orthorhombic K2CuAgHf2O6 [Amm2, No. 38] was studied in PBEsol, where its median energy of the optical transitions equals 6.934 eV.

Within EV93, monoclinic Gd2Ti2O7 [C2/m, No. 12] is found to have a largest spin moment on one atom of 6.749 μB. Measurements on Gd2Ti2O7 (pyrochlore, Fd-3m) find an ordered moment of 1.9 μB (for Gd, 0.25 K, less ordered Gd sublattice (1/4 of sites), 4-k model, neutron diffraction).

Within r²SCAN+D3(BJ), triclinic C4H5N3Se [P-1, No. 2] (3 GPa) is found to have a lowest optical phonon at the zone centre (negative if imaginary) of 50.69 cm⁻¹.

Within r²SCAN, rhombohedral PdCo2Si4 [R-3m, No. 166] is found to have a formation energy of -0.36 eV/atom.

rhombohedral Ga3AlBAs5 [R3m, No. 160] was studied in PET-OMAD-S (machine-learned potential), where its shear modulus (Hill average) equals 40.92 GPa, its Young's modulus (Hill average) equals 103.6 GPa, its elastic constant C11 equals 130.6 GPa, its elastic constant C12 equals 47.31 GPa, its elastic constant C13 equals 37.63 GPa and its elastic constant C33 equals 157.2 GPa.

tetragonal Ba4SbAsBr2 [I-4m2, No. 119] (using the Sr4SbAsBr2 cell parameters) was studied in r²SCAN0, where its computed band gap equals 1.38 eV.

half-Heusler TiNiSn was studied in PBEsol (remark: doubtful), where its static dielectric constant equals 30.2.

L12 Pt3Ag [Pm-3m] (+1% uniaxial strain along [110]) was studied in HSEsol (remark: doubtful), where its density of states within about 0.2 eV of the Fermi level equals 0.554 states/eV per atom.

Within PBEsol, tetragonal LaCoGe [P4/nmm, No. 129] (-2.25% (001) biaxial strain) is found to have a lattice constant a of 4.037 Å, a lattice constant c of 7.169 Å, a density of 7.688 g/cm³, a mean distance to the nearest neighbour of 2.586 Å, a shortest distance from Co to its first shell of neighbours of 2.372 Å and a longest distance from Co to its first shell of neighbours of 2.372 Å. In the lab, unstrained LaCoGe (P4/nmm) shows a = 4.194, c = 7.028 Å (diffraction).

tetragonal LiZrCoSi [P4/nmm, No. 129] was studied in r²SCAN, where its magnetic moment equals 0.23 μB/atom.

tetragonal LaCuAuGa2 [I-4m2, No. 119] was studied in vdW-DF-cx, where its computed band gap equals 0.00 eV.

Within HSE06, orthorhombic AgAlS2 [Pna21, No. 33] ([001] axis strained uniaxially by -1.5%) is found to have a lattice constant a of 6.656 Å, a lattice constant b of 8.076 Å, a lattice constant c of 6.362 Å, a density of 3.865 g/cm³, a mean distance to the nearest neighbour of 2.327 Å and a shortest distance from Ag to its first shell of neighbours of 2.555 Å. When unstrained AgAlS2 (chalcopyrite, I-42d) is measured, the density is 3.93 g/cm³ (298 K).